Compound, Space group, Case, Method, Remark, Result, expt.
Cu2ZnSiS2Te2, C2, +0.75% (001) biaxial strain, DD-r²SCANH, -, theoretical smallest direct gap 1.835 eV, -
wurtzite BP, -, "(10-10) biaxial strain, ε∥ = +1.5%, ε⊥ = 0", r²SCAN0, -, "theoretical smallest direct gap 4.341 eV; energy relative to the unstrained cell 7.426 meV/atom; mean in-plane stress, positive in tension 7.031 GPa", "BP (F-43m): smallest direct gap = 4.25 eV (film, photo- and electroreflectance)"
Zr3Pd4As4 (zirconium palladium arsenide), I-42m, -, hybrid DFT (HSE06), -, theoretical smallest direct gap 1.141 eV; hole mass (harmonic mean over directions) 0.276 m_e, -
Mg3ZnO4 (magnesium zinc oxide), Pmm2, P = 8 GPa, mBJ, -, theoretical smallest direct gap 5.037 eV, -
ZnPb4SSe4, Imm2, -, HISS, -, theoretical smallest direct gap 1.281 eV, -
1T-SnS2, -, -, DD-r²SCANH, -, theoretical smallest direct gap 2.999 eV, "smallest direct gap = 2.88 eV (CdI2 type, single crystal, forbidden direct transitions, optical absorption)"
MgBe2ZnS4 (magnesium beryllium zinc sulfide), P-42m, +1% (001) biaxial strain, DFT-PBEsol, -, theoretical smallest direct gap 3.064 eV, -
Sr-Cd-Bi compound SrCd2Bi2, C2/m, lattice fixed to that of SrZn2Bi2, HSE12s, -, theoretical smallest direct gap 0.232 eV, -
AlBN2, P3m1, -, hybrid DFT (HSE06), -, theoretical smallest direct gap 6.578 eV, -
Ga2SSe2, Imm2, -, hybrid DFT (HSE06), -, theoretical smallest direct gap 2.483 eV, -
CsRb2InBr3Cl, Pm, +0.8% biaxial strain in the (001) plane, TASK, -, theoretical smallest direct gap 5.169 eV, -
YSc2InN4 (yttrium scandium indium nitride), P4/mmm, -1% (001) biaxial strain, hybrid DFT (HSE06), -, theoretical smallest direct gap 1.532 eV, -
FrK2F3 (francium potassium fluoride), P-3m1, +1.2% [0001] uniaxial strain, hybrid DFT (HSE06), -, "theoretical smallest direct gap 7.134 eV; energy relative to the unstrained cell 0.317 meV/atom; uniaxial stress, positive in tension 0.377 GPa", -
Ga2TeSe, P-6m2, +1.2% [11-20] uniaxial strain, vdW-DF2, "doubtful: the k-points may have missed a band edge, or a crossing of bands", theoretical smallest direct gap 0.472 eV, "GaTe0.5Se0.5 (alloy, monoclinic, C2/m): band gap = 1.8 eV (nanostructure, photoluminescence)"
NaBGeO4, I-4, -, MS2, -, theoretical smallest direct gap 5.351 eV, -
Zr2TiGeO8, C222, -, hybrid DFT (HSE06), -, theoretical smallest direct gap 4.593 eV, -